Crystal	Space group	System	measured	Theory	Remark	Result
orthorhombic SrO2	Immm	-	-	HSE	-	calculated band gap 4.3 eV
orthorhombic Ga2BiAsO8	Cmmm	-	-	DFT-LDA	-	volume 11 Å³/atom
monoclinic Ca2HfVN4	P2/m	constrained to the Ca2HfTaN4 lattice	-	BEEF-vdW	-	magnetic moment 0.1 μB/atom
triclinic TlHSe	P-1	-	-	rev-vdW-DF2	-	calculated band gap 0.5 eV
tetragonal Zr2CO	P4/mmm	-	-	MACE-MPA-0 (machine-learned potential)	-	lowest optical phonon at the zone centre (negative if imaginary) 148.5 cm⁻¹
Sr3Sc2O6	I4/mmm	-2.4% biaxial strain in the (001) plane	-	rigid-ion Morse (force field)	-	energy relative to the unstrained cell 17.41 meV/atom; mean in-plane stress, positive in tension -7.901 GPa
hexagonal ZrAgZn	P-6m2	-	-	DFT-LDA	-	volume 17 Å³/atom
W2IrNi	Pmm2	-3% uniaxial strain along [100]	-	HSE	-	calculated band gap 0.0 eV
2H-WS2	-	+1% [11-20] uniaxial strain	unstrained WS2 (P63/mmc): volume 17.68 Å³/atom (diffraction)	GFN1-xTB (tight binding)	doubtful: it relaxed to a cell whose proportions differ from the given one's by over 8%	volume 17 Å³/atom
AgInSnSe4	I-4	-	-	HSE	-	calculated smallest direct gap 1.634 eV
InSnSb	P63mc	-	-	HSE	-	calculated band gap 0.0 eV
tetragonal ZrV3P2	I4mm	-	-	r²SCAN	-	formation energy -0.9 eV/atom